Calculated properties

Q: What does PET-OMAD-S+D3(BJ) (machine-learned potential) give for orthorhombic BeZnTe$_2$ (Pmc2$_1$) (remark: without LO-TO splitting)?
A: The maximum zone-center phonon frequency (no LO-TO splitting) is 494 cm⁻¹.

Task: estimate the PET-OMAD-S (machine-learned potential) result for cubic NbIrSi (F$\bar{4}$3m) (remark: without LO-TO splitting).
Answer: maximum zone-center phonon frequency (no LO-TO splitting) 277 cm⁻¹

Q: What does DFT (LDA) give for rhombohedral BaPdHgIn (R3m)?
A: The enthalpy of formation is -0.5 eV/atom.

Q: What does DFT (PBEsol) give for monoclinic SrH$_2$PbO$_2$BrCl (Cm)?
A: The K$_0$ is 29 GPa.

Task: estimate the DFT (PBEsol) result for tetragonal Sr$_2$Na$_2$NiO$_2$Se$_2$ (I4/mmm).
Answer: mean atomic volume 18 Å³/atom

Task: estimate the hybrid DFT (HSE06) result for Sn3Pb2SeTe4 (C2/m).
Answer: mean atomic volume 32 Å³/atom

Task: estimate the PET-OMat-S (machine-learned potential) result for monoclinic V$_5$Ni (P2/m) (+0.5% biaxial strain in the (001) plane).
Answer: energy relative to the unstrained structure 0.462 meV per atom and mean biaxial stress (tension positive) 1.139 GPa

Q: What does BEEF-vdW give for Ti2VB2 (P4/mbm)?
A: The density of states within about 0.2 eV of the Fermi energy is 0.966 states/eV per atom.

Q: What does PET-OMAD-S (machine-learned potential) give for Co2N (Pnnm) (+1.8% shear strain between [001] and [100])?
A: The wavenumber of the lowest-lying optical phonon at the Brillouin zone centre (negative if imaginary) is 119.6 cm⁻¹.

Q: What does DFT (PBEsol) give for monoclinic Sb$_2$O$_2$S (C2/c)?
A: The enthalpy of formation is -0.9 eV/atom.

Task: estimate the hybrid DFT (HSE06) result for SiSn (P63mc) (-2% biaxial strain in the (0001) plane).
Answer: cell parameter a 4.161 Å, c 28.02 Å, calculated density 4.643 g/cc, mean nearest-neighbour (NN) spacing 2.567 Å, d$_{min}$(Sn–first shell) 2.567 Å and distance from Sn to its farthest first-shell neighbor 2.606 Å

Q: What does HISS give for rhombohedral LaPdGaSi (R3m)?
A: The density of states within about 0.2 eV of the Fermi energy is 0.318 states/eV per atom and the avg. Fermi velocity v$_F$ is 7.356 10⁵ m/s.

Q: What does DFT (PBEsol) give for hexagonal lanthanum aluminium oxide (P6$_3$/mmc)?
A: The wavenumber of the lowest-lying optical phonon at the Brillouin zone centre (negative if imaginary) is 63.56 cm⁻¹, the orientationally averaged electronic relative permittivity ε$_r$,∞ is 4.096, the direction-averaged n(0) is 2.024 and the refractive index difference n$_e$ − n$_o$ is -0.049.
When LaAlO3 (R-3c) is measured, the refractive index is 2 (at 1240 nm, spectroscopic ellipsometry). When LaAlO3 (phase not stated) is measured, the electronic permittivity is 4.

Task: estimate the DFT (r2SCAN) result for Ba2Cd6BiSb (Amm2).
Answer: calculated density 7.121 g/cc, mean nearest-neighbour (NN) spacing 3.018 Å, cell parameter a 6.893 Å, cell length b 6.892 Å, c 12.56 Å and Cd-site bond distance averaged over the first neighbor shell 3.124 Å

Task: estimate the DFT (r2SCAN) result for orthorhombic Sc$_3$TaN$_4$ (Cmmm).
Answer: enthalpy of formation -2.0 eV/atom

Q: What does DFT (PBEsol) give for orthorhombic AlBN$_2$ (Pmc2$_1$) (-1% biaxial strain in the (001) plane)?
A: The energy relative to the unstrained structure is 3.012 meV per atom and the mean biaxial stress (tension positive) is -5.984 GPa.

Task: estimate the Tersoff (force field) result for tetragonal carborundum (P4$_2$/mnm) (-3% uniaxial strain along [100]).
Answer: mean atomic volume 10 Å³/atom
Measurements on unstrained SiC (24-layer polytype, R3m) find a volume of 10.37 Å³/atom (diffraction).

Q: What does HSEsol give for cubic Sc$_6$Al$_2$NO (Fm$\bar{3}$m)?
A: The K$_0$ is 119 GPa.

Task: estimate the DFT (LDA) result for Pb2Si3 (R-3m).
Answer: elastic stiffness c33 125.9 GPa, elastic stiffness c44 33.47 GPa, Voigt-Reuss-Hill Poisson ratio ν$_{VRH}$ 0.243, longitudinal wave velocity of the polycrystalline aggregate 4.149 km/s, S-wave velocity of the polycrystalline material 2.416 km/s and Θ$_D$ (elastic) 269.9 K

Q: What does AM05 give for orthorhombic InGa$_2$Sb$_3$ (Imm2)?
A: The mean atomic volume is 31 Å³/atom.

Task: estimate the r2SCAN+D3(BJ) result for rhombohedral Li$_4$AgBr$_5$ (R3m).
Answer: orientationally averaged electronic relative permittivity ε$_r$,∞ 2.886, direction-averaged n(0) 1.699 and refractive index difference n$_e$ − n$_o$ -0.003

Task: estimate the DFT (PBEsol) result for Mg4IrCu (I422) (at 7.5 GPa).
Answer: wavenumber of the lowest-lying optical phonon at the Brillouin zone centre (negative if imaginary) 124.4 cm⁻¹

Task: estimate the HSE06+D3 result for H3OI (R3m) (on the lattice of H3OBr) (remark: without LO-TO splitting).
Answer: maximum zone-center phonon frequency (no LO-TO splitting) 3044 cm⁻¹

Task: estimate the DFT (PBEsol) result for tetragonal Ru$_2$W$_2$CN (I$\bar{4}$m2) (remark: without LO-TO splitting).
Answer: maximum zone-center phonon frequency (no LO-TO splitting) 746 cm⁻¹